Calculated properties

According to PET-OMAD-S (machine-learned potential), InZr2Mg (P4/mmm, tetragonal) has a heat of formation of -0.22 eV/atom.

According to DFT (r2SCAN), MoWSiGe3 (Cm) (2 + 2 superlattice) has a heat of formation of -0.07 eV/atom.

According to hybrid DFT (HSE06), Sc2AgCuS4 (P222_1, orthorhombic) (superlattice with 2/2 periodicity) has a heat of formation of -1.30 eV/atom.

According to mBEEF, PtPdNi2Si2 (P2_1/m, monoclinic) (superlattice with 2/2 periodicity) (remark: doubtful: it includes the strain energy of another functional's geometry) has a heat of formation of -0.68 eV/atom.

At the DFT (r2SCAN) level, SnGeS4 (P222_1, orthorhombic) (superlattice with 2/2 periodicity) shows a heat of formation of -0.41 eV/atom.

According to DFT (LDA), Cu3YAsP (P-3m1, trigonal) (superlattice with 2/2 periodicity) has a heat of formation of -0.58 eV/atom.

According to BEEF-vdW, Sn8AuCuNi2 (P4/mmm, tetragonal) (superlattice with 1/1 periodicity) (remark: doubtful: it includes the strain energy of another functional's geometry) has a heat of formation of -0.04 eV/atom.

According to RPA@r2SCAN, Hf2YN3 (P-3m1, trigonal) has a heat of formation of -1.85 eV/atom.

According to DFT (r2SCAN), LaYAg2 (Fm-3m) has a heat of formation of -0.29 eV/atom.

At the DFT-PBEsol level, HgZnAs2P2 (P222_1, orthorhombic) (superlattice with 2/2 periodicity) shows a heat of formation of 0.00 eV/atom.

According to mBEEF, CoAuCuIn (P42/mmc) (remark: not the ground state; doubtful: it includes the strain energy of another functional's geometry) has a heat of formation of 0.08 eV/atom.

According to hybrid DFT (HSE06), Al2MgSe4 (P-42m, tetragonal) has a heat of formation of -1.13 eV/atom.

At the DFT (LDA) level, TlF (Cmcm) shows a heat of formation of -1.74 eV/atom. As measured, TlF (Pbcm) has a formation enthalpy of -325 kJ/mol (298 K).

At the DFT-PBEsol level, Ga2ZnMgTi2 (P-6m2, hexagonal) (superlattice with 1/1 periodicity) shows a heat of formation of -0.26 eV/atom.

According to PET-OMAD-S (machine-learned potential), Ag2AuIn (P3m1) has a heat of formation of 0.01 eV/atom.

At the PET-OMat-S (machine-learned potential) level, Ni2Co2ZrMg (Imm2, orthorhombic) (superlattice with 1/1 periodicity) shows a heat of formation of -0.31 eV/atom.

According to SCAN+rVV10, GaInV4C2 (P-6m2, hexagonal) (superlattice with 3/3 periodicity) (remark: doubtful: it includes the strain energy of another functional's geometry) has a heat of formation of -0.53 eV/atom.

At the MACE-MPA-0 (machine-learned potential) level, Heusler Co2FeSi shows a heat of formation of -0.35 eV/atom. Experiment gives it a formation enthalpy of -154 kJ/mol (powder, 298 K, high-temperature direct synthesis calorimetry).

At the DFT-PBEsol level, Cu3Au-type Pt3Ti shows a heat of formation of -0.89 eV/atom.

At the DFT-PBEsol level, BiYO3 (P3m1, trigonal) (superlattice with 1/1 periodicity) shows a heat of formation of -2.43 eV/atom.

At the DFT (r2SCAN) level, K4Ge4As2SbP (Cm, monoclinic) shows a heat of formation of -0.36 eV/atom.

According to DFT (r2SCAN), ReNdGe (P4/nmm, tetragonal) has a heat of formation of -0.35 eV/atom.

At the MACE-MPA-0 (machine-learned potential) level, SnNi3 (Pmmn, orthorhombic) shows a heat of formation of -0.17 eV/atom. As measured, SnNi3 (P63/mmc) has a formation enthalpy of -97.3 kJ/mol (298 K).

At the SCAN+rVV10 level, Cu4AgCo (Amm2, orthorhombic) (superlattice with 1/1 periodicity) (remark: doubtful: it includes the strain energy of another functional's geometry) shows a heat of formation of 0.16 eV/atom.

At the PET-OMAD-S (machine-learned potential) level, CdPbSTe (R3m, rhombohedral) shows a heat of formation of -0.35 eV/atom.

At the MACE-MPA-0 (machine-learned potential) level, PdIrLaSb2 (P4/nmm, tetragonal) shows a heat of formation of -0.83 eV/atom.

According to hybrid DFT (HSE06), Ba2CoGe (R3m) (remark: doubtful: it includes the strain energy of another functional's geometry) has a heat of formation of 0.01 eV/atom.

According to MACE-MPA-0 (machine-learned potential), PtCoRuNb (Pmmm, orthorhombic) has a heat of formation of -0.35 eV/atom.

At the DFT (r2SCAN) level, V2TaZrGeSi (P4mm, tetragonal) (superlattice with 1/1 periodicity) shows a heat of formation of -0.64 eV/atom.

At the DFT-PBEsol level, Pb2MgCaP4 (I-4, tetragonal) (superlattice with 3/3 periodicity) shows a heat of formation of -0.12 eV/atom.

At the vdW-DF level, ZrHfN2 (P6_3/mmc, hexagonal) (remark: doubtful: it includes the strain energy of another functional's geometry) shows a heat of formation of -1.96 eV/atom.

According to DFT-PBEsol, Ga2ZnS4 (P-42m, tetragonal) has a heat of formation of -0.75 eV/atom.